Computed values

DFT (PBEsol) predicts that Ni (space group Fm-3m) has a length of lattice vector a of 3.464 angstrom, a calculated density of 9.383 g/cc, an average nearest-neighbour interatomic distance of 2.449 angstrom and a Ni–neighbour distance averaged over the 12 closest atoms of 2.449 angstrom. Measurements on it find a = 3.524 Å (cubic) and a density of 8.9 g/cm³ (cubic, 293 K).
rev-vdW-DF2 predicts that trigonal TiPbS₂Se₂ (space group P3m1, no. 156) has a length of lattice vector a of 3.683 angstrom and a unit-cell edge length c of 11.88 angstrom.
DFT (PBEsol) predicts that monoclinic TiMoN₂ (space group C2/m, no. 12) has a length of lattice vector a of 9.812 angstrom, a cell parameter along the b axis of 5.657 angstrom and a unit-cell edge length c of 5.537 angstrom.
DFT (r2SCAN) gives a nitrogen dopant on an oxygen site (N_O) (site 4 of 4) in monoclinic HfWO₄ (space group Pc, no. 7) (1 in 16) a length of lattice vector a of 5.030 angstrom, a cell parameter along the b axis of 5.056 angstrom, a unit-cell edge length c of 5.291 angstrom, an average bond length at the dopant site (3 nearest neighbors) of 2.012 angstrom and a ΔV/V (per-atom volumes) of 0.369 %.
DFT (PBEsol) predicts that trigonal GaAl₂PAs₂ (space group P3m1, no. 156) has a length of lattice vector a of 3.964 angstrom and a unit-cell edge length c of 9.698 angstrom.
DFT (PBEsol) predicts that a 2D sheet of GeAsSe has a length of lattice vector a of 5.032 angstrom, a cell parameter along the b axis of 10.18 angstrom and a thickness between the outermost atoms of 3.405 angstrom.
DFT (PBE) gives trigonal MgZnO₂ (space group P3m1, no. 156) a length of lattice vector a of 3.298 angstrom and a unit-cell edge length c of 5.204 angstrom.
DFT (PBE) predicts that NiCuAl2 (space group P4/mmm) has a length of lattice vector a of 2.922 angstrom and a unit-cell edge length c of 5.943 angstrom.
DFT (r2SCAN) gives tetragonal GaSnTe₂ (space group P4/mmm, no. 123) a length of lattice vector a of 4.355 angstrom and a unit-cell edge length c of 6.108 angstrom.
DFT (LDA) predicts that Ga substituting for Zn in Cd3ZnS4 (space group P3m1) (under -2.4% of biaxial strain in the (0001) plane (on the ordered crystal's own axes), 1 in 4) has a length of lattice vector a of 3.874 angstrom, a unit-cell edge length c of 13.60 angstrom, an average bond length at the dopant site (4 nearest neighbors) of 2.365 angstrom and a ΔV/V (per-atom volumes) of 0.802 %.
DFT (PBEsol) gives trigonal MnFeTe₂ (space group P-3m1, no. 164) a length of lattice vector a of 4.070 angstrom, a unit-cell edge length c of 5.213 angstrom, a calculated density of 8.127 g/cc, an average nearest-neighbour interatomic distance of 2.617 angstrom and a shortest interatomic distance d_min of 2.606 angstrom.
DFT (r2SCAN) gives Hf2SnSiO8 (space group I-4m2) a length of lattice vector a of 6.679 angstrom and a unit-cell edge length c of 6.377 angstrom.
DFT (PBEsol) gives wurtzite BP a length of lattice vector a of 3.179 angstrom, a unit-cell edge length c of 5.274 angstrom, a calculated density of 3.005 g/cc, an average nearest-neighbour interatomic distance of 1.952 angstrom and a P–neighbour distance averaged over the 4 closest atoms of 1.957 angstrom. Measurements on BP (sphalerite, F-43m) find a density of 2.89 g/cm³ (300 K, pycnometry).
DFT (LDA) predicts that A15 Mo3Ge (space group Pm-3n) has a length of lattice vector a of 4.875 angstrom. Experiment gives it a = 4.933 Å (A15).
DFT (PBEsol) gives CuPt-ordered InAlP₂ (space group R3m, no. 160) a length of lattice vector a of 4.010 angstrom and a unit-cell edge length c of 19.66 angstrom.
DFT (PBEsol) predicts that monoclinic GeSiN₂O (space group Cm, no. 8) has a length of lattice vector a of 5.649 angstrom, a cell parameter along the b axis of 9.141 angstrom, a unit-cell edge length c of 5.007 angstrom and an angle between the a and c axes of the conventional cell of 90.51 °.
DFT (PBE) predicts that rhombohedral InGaNAs (space group R3m, no. 160) has a length of lattice vector a of 3.811 angstrom and a unit-cell edge length c of 18.77 angstrom.
DFT (PBEsol) predicts that tetragonal La₃InN (space group P4/mmm, no. 123) (under -1.2% of biaxial strain in the (001) plane) has a length of lattice vector a of 5.003 angstrom and a unit-cell edge length c of 5.095 angstrom.
DFT (PBEsol) gives a copper dopant on a zinc site (Cu_Zn) in cubic Ni₃Zn (space group Pm-3m, no. 221) (12.5% Cu) a length of lattice vector a of 3.517 angstrom, an average bond length at the dopant site (12 nearest neighbors) of 2.475 angstrom and a ΔV/V (per-atom volumes) of -0.439 %.
DFT (PBE) gives cubic SiSn (space group Fm-3m, no. 225) a length of lattice vector a of 5.651 angstrom, a calculated density of 5.404 g/cc, an average nearest-neighbour interatomic distance of 2.825 angstrom and a Sn–neighbour distance averaged over the 6 closest atoms of 2.825 angstrom.
DFT (PBEsol) predicts that trigonal MnCoNi (space group P3m1, no. 156) has a length of lattice vector a of 2.430 angstrom, a unit-cell edge length c of 5.979 angstrom, a calculated density of 9.368 g/cc, an average nearest-neighbour interatomic distance of 2.390 angstrom and a shortest interatomic distance d_min of 2.370 angstrom.
DFT (PBEsol) gives rhombohedral ScCuO₂ a length of lattice vector a of 3.207 angstrom and a unit-cell edge length c of 16.98 angstrom. When it is measured, a = 3.216, c = 17.089 Å (3-layer polytype, diffraction).
DFT (PBEsol) predicts that a vanadium dopant on a titanium site (site 2 of 3) in orthorhombic Ti₃WAl₈ (space group Amm2, no. 38) (1 in 9) has a length of lattice vector a of 7.850 angstrom, a cell parameter along the b axis of 3.878 angstrom, a unit-cell edge length c of 12.00 angstrom, an average bond length at the dopant site (12 nearest neighbors) of 2.778 angstrom and a ΔV/V (per-atom volumes) of -0.710 %.
DFT (PBEsol) gives Ga substituting for Si (site 1 of 3) in HfTi3Si8 (space group C222) (1 in 16) a length of lattice vector a of 8.315 angstrom, a cell parameter along the b axis of 8.640 angstrom, a unit-cell edge length c of 4.851 angstrom, an average bond length at the dopant site (10 nearest neighbors) of 2.711 angstrom and a ΔV/V (per-atom volumes) of 1.057 %.
DFT (PBEsol) predicts that a (10-10) surface slab of BaCl₂ (about 14 Å thick) has a length of lattice vector a of 4.587 angstrom, a cell parameter along the b axis of 7.991 angstrom, an average nearest-neighbour interatomic distance of 3.052 angstrom and a thickness between the outermost atoms of 12.59 angstrom.
DFT (PBE) predicts that a fluorine dopant on a nitrogen site (F_N) in tetragonal LaNiBN (space group P4/nmm, no. 129) (25% F) has a length of lattice vector a of 3.706 angstrom, a unit-cell edge length c of 7.825 angstrom, a mean distance between the dopant and the closest atom of 2.411 angstrom and a ΔV/V (per-atom volumes) of 2.520 %.
DFT (PBEsol) gives P substituting for N (site 3 of 4) in Ta3Mo3N4 (space group P4mm) (12.5% P) a length of lattice vector a of 2.989 angstrom, a unit-cell edge length c of 14.25 angstrom, an average bond length at the dopant site (6 nearest neighbors) of 2.695 angstrom and a ΔV/V (per-atom volumes) of 11.91 %.
DFT (PBE) predicts that rhombohedral perovskite LaAlO₃ has a length of lattice vector a of 5.418 angstrom, a unit-cell edge length c of 13.20 angstrom, a calculated density of 6.349 g/cc, an average nearest-neighbour interatomic distance of 2.038 angstrom and an Al–neighbour distance averaged over the 6 closest atoms of 1.924 angstrom. Measurements on it find a = 3.793 Å (perovskite, pseudocubic lattice parameter) and a density of 6.532 g/cm³ (perovskite, from unit-cell volume).
DFT (r2SCAN) predicts that monoclinic B₃Al₂As₅ (space group C2, no. 5) has a length of lattice vector a of 11.34 angstrom, a cell parameter along the b axis of 5.174 angstrom, a unit-cell edge length c of 8.055 angstrom, a calculated density of 4.487 g/cc, an average nearest-neighbour interatomic distance of 2.168 angstrom and an angle between the a and c axes of the conventional cell of 133.8 °.
DFT (PBE) gives orthorhombic Ga₅PAs₂Sb₂ (space group Imm2, no. 44) a length of lattice vector a of 4.168 angstrom, a cell parameter along the b axis of 20.88 angstrom and a unit-cell edge length c of 5.854 angstrom.
PBE+D3(BJ) gives a bismuth dopant on a molybdenum site (Bi_Mo) in 2H-MoS₂ (space group P6₃/mmc, no. 194) (under +1% of biaxial strain in the (0001) plane, 1 in 8) a length of lattice vector a of 3.179 angstrom, a unit-cell edge length c of 12.02 angstrom, an average bond length at the dopant site (6 nearest neighbors) of 2.608 angstrom and a ΔV/V (per-atom volumes) of -0.123 %.
DFT (PBE) gives monoclinic ScBN₂ (space group C2/m, no. 12) a length of lattice vector a of 11.18 angstrom, a cell parameter along the b axis of 2.700 angstrom, a unit-cell edge length c of 5.488 angstrom, a calculated density of 3.730 g/cc, an average nearest-neighbour interatomic distance of 1.652 angstrom and an angle between the a and c axes of the conventional cell of 115.7 °.